With r2SCAN, we obtain for VRuCoGa in F-43m a net moment of 0.25 μB/atom. As measured, VRuCoGa (alloy, Pm-3m) has a saturation moment per atom of 0.21 μB (5 K, VSM magnetisation isotherm up to 40 kOe).
With r2SCAN, we obtain for PuGe2 in C2/c a net moment of 0.00 μB/atom.
With r²SCAN+rVV10, we obtain for W2Re2S3Te5 in P3m1 a net moment of 0.08 μB/atom.
With r2SCAN, we obtain for OsMnBaO6 in P-31c a net moment of 0.42 μB/atom.